| compound | symmetry | measured | functional | volume [Å³/atom] |
|---|---|---|---|---|
| Fe5Rh6Pt | Cmmm, #65 | - | r2SCAN meta-GGA | 13.7 |
| RbAmO2(CO3) | P63/mmc | volume 14.84 Å³/atom (diffraction) | r2SCAN meta-GGA | 15.1 |